| crystal | symmetry | system | observed | functional | atomic volume [Å³/atom] |
|---|---|---|---|---|---|
| In5AlP4Sb2 | Pmm2 | - | - | r2SCAN | 27.6 |
| tetragonal CaK<sub>2</sub>I<sub>4</sub> | I4/mmm | - | - | LDA | 42.9 |
| 3R-In<sub>2</sub>ZnS<sub>4</sub> | - | - | volume = 22.65 Å³/atom (diffraction) | PET-OMAD-S+D3(BJ) (machine-learned potential) | 21.7 |
| tetragonal AlMg<sub>2</sub>O<sub>4</sub> | I4/mmm | - | - | MACE-MPA-0 (machine-learned potential) | 10.2 |
| rhombohedral Sn<sub>2</sub>Cd<sub>2</sub>MgSe<sub>5</sub> | R-3m | - | - | r2SCAN | 24.2 |
| triclinic C<sub>4</sub>H<sub>20</sub>Cl<sub>6</sub>Ir<sub>2</sub>O<sub>6</sub> | P-1 | under uniaxial strain of +1.5% in the [100] direction | - | HSE06+D3 | 11.2 |
| monoclinic Ru<sub>2</sub>As<sub>3</sub>P | Pm | biaxial ε<sub>∥</sub> = +2.4%, (001) plane | - | PBEsol | 16.6 |
| MoPd | Pmma | - | - | PBEsol | 14.7 |
| Li7Sn | P-1 | - | - | HSE06 | 18.8 |
| cubic MoTi | Fd-3m | - | - | PBEsol | 15.5 |
| WO3 | Pbcn | -2% biaxial strain in the (001) plane | unstrained WO3 (P21/c): volume = 13.24 Å³/atom (diffraction) | r2SCAN | 13.3 |
| LiScRhPt | F-43m | - | - | OFR2 | 14.7 |